Within PBEsol, Hf2 O6 Pb1 Sr1 [Pmm2, no. 25] is found to have an energy of formation of -2.97 eV per atom.
Within GFN1-xTB (tight binding), Mo1 S3 Se5 W3 [P3m1, no. 156] is found to have a theoretical smallest direct gap of 0.862 eV.
Within HSE03, a two-dimensional crystal of Ga2 S1 Se1 (biaxially strained in plane by -2%) is found to have a theoretical smallest direct gap of 3.289 eV.
InGa4As2Sb3 [R3m] (+1% biaxial strain in the (0001) plane) was studied in PET-OMat-S (machine-learned potential), where its volume equals 29.1 Å³ per atom.
When unstrained AlN (phase not stated) is measured, the static permittivity is 8.5 (ceramic, solid-phase sintered). layered hexagonal AlN [P63/mmc] (-0.75% biaxial strain in the (10-10) plane) was studied in PBE, where its static permittivity equals 21.4.
Within GFN1-xTB (tight binding), SnSi5C6 [P3m1] (remark: without LO-TO splitting) is found to have a top optical phonon of 880 cm⁻¹.
Within PBEsol, Cu1 Ga1 Ni4 Se8 [F$\bar{4}$3m, no. 216] (ε$_{biax}$ = -0.75% in the (110) plane) is found to have a density of states within about 0.4 eV of the Fermi level of 0.580 states/eV per atom and an energy relative to the unstrained cell of 1.037 meV/atom.
Within PBEsol+D3(BJ), Ga2AlAs3 [Imm2] (+1.6% uniaxial strain along [010], other dimensions held) is found to have a theoretical band gap of 0.93 eV.
Y3Sc2InN6 [P3m1] was studied in RPBE (remark: doubtful: it includes the strain energy of another functional's geometry), where its energy of formation equals -1.23 eV per atom.
In experiments on LaBO3 (P21/m), the volume is 12.86 Å³/atom (diffraction). Within MACE-MPA-0 (machine-learned potential), H-LaBO$_{3}$ [P2$_{1}$/m, no. 11] is found to have a volume of 13.3 Å³ per atom.
Within LDA, Ge1 Hf1 O4 [Cmmm, no. 65] is found to have a mean electron mass of 0.37 electron masses.
Bi1 Mg1 [P$\bar{6}$m2, no. 187] (ε$_{biax}$ = +1% in the (0001) plane) was studied in r²SCAN (remark: doubtful: it relaxed to a cell whose proportions differ from the given one's by over 8%), where its lowest optical phonon at the zone centre (negative if imaginary) equals 135.8 cm⁻¹.
O4 Si1 Sn1 [Cmmm, no. 65] (3 GPa) was studied in PBE, where its hole mass (harmonic mean over directions) equals 1.396 m_e.
In the lab, unstrained SiO2 (P6222) shows a volume of 13.23 Å³/atom (diffraction). high quartz (SiO$_{2}$) (ε$_{biax}$ = -3% in the (11$\bar{2}$0) plane) was studied in BKS (force field), where its volume equals 13.5 Å³ per atom.
Within PBEsol, Co2 Mo1 Si2 V1 [Pmn2$_{1}$, no. 31] (ε$_{biax}$ = +0.75% in the (001) plane) is found to have a longest distance from V to its first shell of neighbours of 3.203 Å and a strain normal to the (001) plane of -0.574 %.
When BP (F-43m) is measured, the shear modulus is 136 GPa and the Young's modulus is 324 GPa. Within MACE-MPA-0 (machine-learned potential), wurtzite BP is found to have a shear modulus (Hill average) of 101.7 GPa, a Young's modulus (Hill average) of 247.4 GPa, an elastic constant C11 of 298.4 GPa, an elastic constant C12 of 93.79 GPa, an elastic constant C13 of 42.82 GPa and an elastic constant C33 of 354.8 GPa.
Within PET-OMAD-S (machine-learned potential), B2 LaMg ((110) in-plane biaxial strain of +1%, no out-of-plane cell relaxation) (remark: without LO-TO splitting) is found to have a top optical phonon of 190 cm⁻¹.
In experiments on LiNbO3 (R3c), the volume is 10.62 Å³/atom (300 K, diffraction). trigonal LiNbO$_{3}$ was studied in PBE, where its volume equals 10.9 Å³ per atom.
S1 Se1 Zn2 [P3m1, no. 156] (ε$_{biax}$ = +1.5% in the (0001) plane) was studied in PBEsol+D3, where its hole mass (harmonic mean over directions) equals 0.336 m_e.
Al2TaSbO8 [Cm] was studied in r²SCAN+rVV10, where its mean electron mass equals 0.57 electron masses.
Within PBEsol, O6 Sr2 Ti1 Zr1 [P4/mmm, no. 123] (remark: doubtful) is found to have a hole mass (harmonic mean over directions) of 1.342 m_e.
Within PBE+U, Hf2 O8 Ti1 V1 [Cm, no. 8] is found to have a net moment of 0.08 μB per atom.
L12 CuNi$_{3}$ (4 GPa) was studied in PBEsol (remark: doubtful), where its net moment equals 0.36 μB per atom.
Mn1 Ni1 [P4/mmm, no. 123] (using the IrMn cell parameters) was studied in PBE, where its net moment equals 2.10 μB per atom.